orthorhombic SnAlSeS in Ima2 by DFT (PBEsol) => incompressibility 40 GPa
Na2YBiTe3Se in Pm by DFT (PBEsol) => polycrystalline longitudinal elastic wave velocity v_l 3.197 km/s, speed of sound (shear waves, polycrystal) 1.830 km/s, Debye temperature from elastic constants 194.8 K
CaSnCl4 in C2/m by HSEsol => theoretical electronic band gap 3.73 eV
trigonal Ni4PdCo in P3m1 by EAM (force field) (remark: without LO-TO splitting) => highest optical phonon frequency at Γ 306 1/cm
tetragonal Ga2CuPt4Y in P4/mmm, on the lattice of YRh4CuGa2 by r2SCAN meta-GGA => mean NN distance 2.633 Å, average distance from the Pt site to its 13 nearest neighbors 2.809 Å
SrPbO2 in Pmmn by r2SCAN+rVV10 => theoretical electronic band gap 1.48 eV
hexagonal TiHfP in P-62m by WC => DOS within ~0.2 eV of E_F 0.902 states/eV per atom
Ir4NiSi2 in R-3m, +3% biaxial strain in the (0001) plane by PBEsol+DMFT => largest persistent d-electron local moment in the paramagnet 0.234 μ_B, largest instantaneous d-shell moment m_inst 1.049 μ_B, m*/m_band 1.270
orthorhombic Ti2N in Pnnm, on the lattice of Zr2N by HSE06 hybrid DFT => DOS within ~0.2 eV of E_F 0.455 states/eV per atom
orthorhombic TiTa3C4 in Pmmm by r2SCAN meta-GGA => resistivity ρ at 300 K 17.7 micro-ohm cm
trigonal Sn2ZrS4Se2 in P3m1 by rSCAN => theoretical lowest direct band-gap energy E_dir 1.534 eV
tetragonal Ni2ScP2 in I4/mmm by HSE06 hybrid DFT => DOS within ~0.2 eV of E_F 0.206 states/eV per atom
tetragonal Cr3V2 in I4/mmm, -1% biaxial strain in the (110) plane by r2SCAN meta-GGA (remark: without LO-TO splitting) => highest optical phonon frequency at Γ 352 1/cm
MoTeSe in Cm by TASK => harmonic average of the effective mass of holes over crystal directions 1.125 m_e
monoclinic Ir3Si2 in C2/m by vdW-DF3-opt2 => average volume per atom 14.3 Å³/atom
cubic InRhNbLi in F-43m by PBEsol on HSE06 bands + SOC => isotropic average of the electron mobility at T = 300 K 293.0 cm²/(V s), hole mobility μ_h at 300 K (averaged over directions) 381.5 cm²/(V s)
cubic SnInNiPd in F-43m by DFT (PBEsol) => resistivity ρ at 300 K 30.8 micro-ohm cm
Mg3AlB8 in P6/mmm by DFT (PBEsol) => elastic stiffness constant C33 336.1 GPa, elastic stiffness constant C44 71.21 GPa, Poisson's ratio from the Hill-averaged bulk and shear moduli 0.174, polycrystalline longitudinal elastic wave velocity v_l 11.07 km/s, speed of sound (shear waves, polycrystal) 6.952 km/s, Debye temperature from elastic constants 1089 K
Rb3ZnF6 in P-1, on the lattice of K3ZnF6 by DFT (PBEsol) => frequency of the lowest Γ-point optical mode (negative values denote imaginary frequencies) 45.62 1/cm
rhombohedral Al3Ga2P3As2 in R3m, +1% biaxial strain in the (0001) plane by DFT (PBEsol) (remark: without LO-TO splitting) => highest optical phonon frequency at Γ 441 1/cm
tetragonal AuZr3 in P4/mmm, on the lattice of Nb3Au by r2SCAN meta-GGA => DOS within ~0.2 eV of E_F 1.165 states/eV per atom, average band velocity magnitude at E_F 3.430 10⁵ m/s
BeMg3Te4 in Cm by r2SCAN-L => E_f -0.83 eV atom⁻¹
tetragonal V2ScYO8 in I-4 by GAM => average volume per atom 11.6 Å³/atom
tetragonal AuTa in P4/nmm, +2.4% uniaxial strain along [100] by MN12-L => DOS within ~0.2 eV of E_F 0.710 states/eV per atom, average band velocity magnitude at E_F 5.474 10⁵ m/s
orthorhombic Hg3BeS2Se2 in Fmm2 by optPBE-vdW => polycrystalline shear modulus in the Voigt-Reuss-Hill approximation 17.95 GPa, E_VRH 48.15 GPa, maximum phonon frequency at Γ (simulation cell) 516.4 1/cm, energy of mixing ΔE_mix (reference states: Be2SSe and Hg2SSe, both in space group P-4m2) 22.39 meV atom⁻¹, Poisson's ratio from the Hill-averaged bulk and shear moduli 0.341, polycrystalline longitudinal elastic wave velocity v_l 3.297 km/s
tetragonal AgIr2Mg3 in P4/mmm by SevenNet-0 (machine-learned potential) => average volume per atom 16.2 Å³/atom
rhombohedral RuLaBa2O6 in R-3, +1% uniaxial strain along [11-20] by DFT (PBEsol) (remark: not the ground state) => highest spin magnetic moment among all atomic sites 1.665 μ_B, strain energy E_s 0.360 meV atom⁻¹, longitudinal stress in uniaxial tension (+) or compression (−) 0.968 GPa; vs experiment: unstrained RuLaBa2O6 (P-1): ordered moment = 1.96 μB (powder, for Ru, neutron diffraction)
orthorhombic W4TaHf in Cmmm by LAK => DOS within ~0.2 eV of E_F 0.639 states/eV per atom
monoclinic InSiTe2S in C2, at 1 GPa by HSE06+D3(BJ) (remark: without LO-TO splitting) => highest optical phonon frequency at Γ 554 1/cm
hexagonal AlZn2Sc3Mg3 in P-62m by HSEsol (remark: doubtful) => DOS within ~0.2 eV of E_F 0.515 states/eV per atom
rhombohedral SnNiF6 in R-3, at 5 GPa by r2SCAN meta-GGA => theoretical electronic band gap 3.22 eV
rhombohedral GaIn4AsSb4 in R3m by PET-MAD-S 1.6 (machine-learned potential) => E_f -0.24 eV atom⁻¹